| crystal | symmetry | case | functional | remark | result | observed |
|---|---|---|---|---|---|---|
| ZrCo2 | Fd-3m, cubic | - | PET-OMat-S (machine-learned potential) | - | atomic volume 14 A^3/atom | volume 13.89 Å³/atom (diffraction) |
| CdSnN2 | R3m, rhombohedral | - | MACE-MPA-0 (machine-learned potential) | - | atomic volume 16 A^3/atom | - |
| 1T-TiSe2 | P-3m1 | - | PBE+D3(BJ) | without LO-TO splitting | highest optical phonon frequency at Γ 311 cm⁻¹ | - |
| Ba2Ni5Ge4 | C2/m, monoclinic | -0.8% equibiaxial strain in (010) | PBEsol | - | N(E) within ~0.4 eV of EF 0.588 states/eV per atom; E_strained − E_unstrained 1.179 meV atom⁻¹; avg. in-plane stress (+ = tension) -1.296 GPa | - |
| AlBN2 | R3m | - | PBE | - | calculated lowest direct bandgap 3.985 eV | - |
| TiPt6Si6 | P6/mmm | at 10 GPa | SCAN | - | N(E) within ~0.4 eV of EF 0.460 states/eV per atom; spin polarization near the Fermi level 7.64 %; largest atomic spin magnetic moment 0.556 Bohr magnetons | - |
| α-KBH4 | F-43m, cubic | uniaxial strain ∥ [110]: -2% | GW (G0W0 from PBE) | - | calculated electronic band gap 9.4 eV | - |
| ordered Hf0.5Zr0.5O2 | P21/c, monoclinic | shear strain of +2.25% between the [001] and [010] directions | PBE | - | calculated electronic band gap 3.7 eV | - |
| Ba4Sb3 | I-43d | - | SevenNet-0 (machine-learned potential) | - | E_f -1.1 eV per atom | - |
| Lu2Sc2Si3 | P-6m2, hexagonal | at a pressure of 2 GPa | PBEsol | - | change in cell volume -2.729 % | - |
| PtPdAuCd | P2/m | - | PET-OMat-S (machine-learned potential) | - | isotropic shear modulus μ (Hill approximation) 38.58 GPa; Hill Young's modulus EH 106.2 GPa; polycrystalline Poisson's ratio ν (Hill average) 0.377; polycrystalline P-wave velocity 3.622 km/s; speed of sound (shear waves, polycrystal) 1.610 km/s; Debye temperature ΘD from the average sound velocity 210.2 K | - |
| ordered W0.5Mo0.5PI | P-6m2, hexagonal | - | rev-vdW-DF2 | - | cell parameter a 3.375 Å; unit cell dimension c 12.37 Å; density 8.108 g/cm³; avg. NN distance rNN 2.626 Å | - |
| NiAs-type CuSn | P63/mmc | - | LAK | - | calculated electronic band gap 0.0 eV | - |
| PbSnP2 | R3m, rhombohedral | +4.5% equibiaxial strain in (0001) | LDA | - | calculated electronic band gap 0.0 eV | - |
| fcc Ir | Fm-3m | - | r2SCAN | - | elastic tensor component C44 273.0 GPa; polycrystalline Poisson's ratio ν (Hill average) 0.242; polycrystalline P-wave velocity 5.574 km/s; speed of sound (shear waves, polycrystal) 3.250 km/s; Debye temperature ΘD from the average sound velocity 442.2 K | C44 262 GPa (fcc), Poisson's ratio 0.26 (fcc, 293 K), longitudinal speed of sound 5380 m/s (fcc, 293 K), transverse speed of sound 3.05 km/s (fcc), Debye temperature 420 K (calorimetric, limit T to 0 K) |
| Mo3ReS6Se2 | P3m1 | +4.5% shear strain between [1-100] and [11-20] | GFN1-xTB (tight binding) | - | N(E) within ~0.4 eV of EF 0.246 states/eV per atom; E_strained − E_unstrained 3.840 meV atom⁻¹; tangential stress 1.557 GPa | - |
| Mo4Se3Te5 | P3m1 | - | rev-vdW-DF2 | - | E_f -0.4 eV per atom | - |
| Li7TiO6 | R3, rhombohedral | - | PBEsol | - | E_f -2.1 eV per atom | - |
| Zr2TiSiO8 | I-4m2, tetragonal | - | revPBE | - | calculated electronic band gap 3.6 eV | - |
| Cu2NiTe3 | P-6m2, hexagonal | - | r2SCAN | - | net spin moment 0.1 μB per atom | - |
| alpha-Si3N4 | P31c, trigonal | -0.5% equibiaxial strain in (0001) | PBE+D3(BJ) | - | hole effective mass mh* harmonically averaged over directions 1.472 m0 | - |
| ordered Mg0.5Zn0.5S | P-4m2, tetragonal | - | PBEsol | - | elastic tensor component C33 90.48 GPa; elastic tensor component C44 32.82 GPa; polycrystalline Poisson's ratio ν (Hill average) 0.341; polycrystalline P-wave velocity 5.708 km/s; speed of sound (shear waves, polycrystal) 2.806 km/s; Debye temperature ΘD from the average sound velocity 340.9 K | - |
| Ni4InSi | P-6m2 | - | SevenNet-l3i5 (machine-learned potential) | - | E_f -0.2 eV per atom | - |
| YPb3 | Pm-3m, cubic | - | vdW-DF-cx | - | atomic volume 28 A^3/atom | volume 27.89 Å³/atom (diffraction) |
| kesterite Cu2ZnGeTe4 | - | -0.8% equibiaxial strain in (001) | r2SCAN | doubtful: the gap is so narrow that the bands may be crossed or inverted | calculated lowest direct bandgap 0.202 eV | - |
| Hf3Ni2Si3 | Cmcm, orthorhombic | -1% equibiaxial strain in (001) | PBEsol | - | longest Ni bond length in the first coordination shell 2.363 Å; strain along the (001) plane normal 0.693 % | - |
| MoReTe4 | - | 2D form | rSCAN | - | N(E) within ~0.2 eV of EF 0.332 states/eV per atom | - |
| Pb2GaNbO6 | P4/mmm, tetragonal | - | AM05 | - | atomic volume 13 A^3/atom | - |
| ordered PbZr0.5Ti0.5O3 | P4mm, tetragonal | -3% equibiaxial strain in (100) | GW (G0W0 from PBE) | - | calculated electronic band gap 3.4 eV | - |
| NiAs-type AuSn | - | - | PET-MAD-S 1.6 (machine-learned potential) | - | E_f -0.1 eV per atom | formation enthalpy -30.5 kJ/mol (hexagonal, 298 K) |
| rock-salt LiCl | - | (110) biaxial strain, ε∥ = +2.4%, ε⊥ = 0 | PBE | doubtful | hole effective mass mh* harmonically averaged over directions 1.206 m0 | - |
| 3C-SiC | F-43m, cubic | - | GW (G0W0 from LDA) | - | calculated electronic band gap 2.3 eV | band gap 2.2 eV (3C, bulk) |